First-principles data

Cs$_{2}$PbSnCl$_{6}$ in Fm$\bar{3}$m | PET-MAD-S 1.6 (machine-learned potential) | B$_{0}$: 24 GPa
L12 PdAu$_{3}$ | EAM (force field) | B$_{0}$: 174 GPa
MgZn in Pmma | PBE | B$_{0}$: 49 GPa
CaMg4O5 in R-3m | MACE-MPA-0+D3(BJ) (machine-learned potential) | B$_{0}$: 151 GPa
Cd$_{2}$TeSe in P$\bar{4}$m2 | PET-OMAD-S (machine-learned potential) | B$_{0}$: 45 GPa
Al2SbAs in Pmc21 | PBE | B$_{0}$: 57 GPa
Ag$_{6}$AlIn$_{5}$O$_{12}$ in P$\bar{3}$1m | MACE-MPA-0 (machine-learned potential) | B$_{0}$: 108 GPa
Ti$_{2}$Pt$_{2}$GeSi in R3m | PBEsol | B$_{0}$: 174 GPa
Zn$_{2}$NCl in R3m | PBE+D3(BJ) | B$_{0}$: 49 GPa
PdS (palladium sulfide) in P4$_{2}$/mmc | MACE-MPA-0 (machine-learned potential) | B$_{0}$: 100 GPa
Mn$_{2}$Fe$_{3}$ in C2/m | SevenNet-0 (machine-learned potential) | B$_{0}$: 277 GPa; vs experimental value: Mn2Fe3 (alloy, Fm-3m): bulk modulus 123 GPa (293 K, ultrasonic pulse-echo overlap)
YSc2F9 in P-3m1 | PET-MAD-S 1.6+D3(BJ) (machine-learned potential) | B$_{0}$: 90 GPa